Simulation summary

Formula & Space group & Theory & Remark & ΔE_f [eV per atom] & lab value \\
\hline
NaCsTa2S4 & P-3m1 & HSE06 hybrid DFT & doubtful: it includes the strain energy of another functional's geometry & -1.2 & - \\
TiZn2Si & P4/mmm & r2SCAN meta-GGA & - & -0.3 & - \\
ZnPdPtSc & No. 119 & BLYP & - & -0.9 & - \\
Ag2Pt3PdS6 & No. 12 & r²SCAN+SOC & - & -0.4 & - \\
Li3Ag3Sb2O8 & R3 & DFT (PBEsol) & - & -1.1 & - \\
Sc2AuAl & P4/mmm & vdW-DF2 & - & -0.6 & - \\
Zn2Ba2Sb2O & No. 194 & AM05 & - & -1.2 & - \\
Pd2AgAu & P2/m & HSE06 hybrid DFT & - & -0.1 & - \\
HfSSe & No. 12 & DFT-LDA & doubtful: it includes the strain energy of another functional's geometry & -1.5 & - \\
AlCdCuS3 & No. 8 & HSE06 hybrid DFT & doubtful: it includes the strain energy of another functional's geometry & -0.9 & - \\
In3Zn2 & No. 164 & MACE-MPA-0 (machine-learned potential) & doubtful: it relaxed to a cell whose proportions differ from the given one's by over 8% & 0.1 & - \\
Ga7P3As3Sb & No. 160 & DFT-LDA & doubtful: it includes the strain energy of another functional's geometry & -0.3 & - \\
NiAg2GeS4 & No. 82 & r2SCAN meta-GGA & - & -0.3 & - \\
ZnCdSn2P3As & P1 & MACE-MPA-0 (machine-learned potential) & - & -0.2 & - \\
cesium telluride (Cs2Te) & No. 225 & HSE06 hybrid DFT & - & -1.1 & Cs2Te (Pnma): formation enthalpy -361.42 kJ/mol (solution calorimetry) \\
Ag3Sb & Pmmn & r2SCAN meta-GGA & - & 0.0 & formation enthalpy -0.5199 kJ/mol (powder) \\